Benchmark for CsMn2P2 (I4/mmm)

Volume: calculated: r²SCAN+rVV10 23.65 Å³/atom; r²SCAN 24.35 Å³/atom; PET-OMat-S (machine-learned potential) 21.7 Å³/atom; MACE-MPA-0 (machine-learned potential) 21.48 Å³/atom; PBE 21.55 Å³/atom; LDA 19.84 Å³/atom; SevenNet-0 (machine-learned potential) 21.77 Å³/atom; PW91 21.53 Å³/atom; PBEsol 20.39 Å³/atom | lab: 23.87 Å³/atom (diffraction)
Lattice constant a: calculated: PBE 3.817 Å; PBEsol 3.751 Å | lab: 4.095 Å (298 K, X-ray powder diffraction)
Lattice constant c: calculated: PBE 14.8 Å; PBEsol 14.47 Å | lab: 14.204 Å (298 K, X-ray powder diffraction); 14.215 Å (diffraction)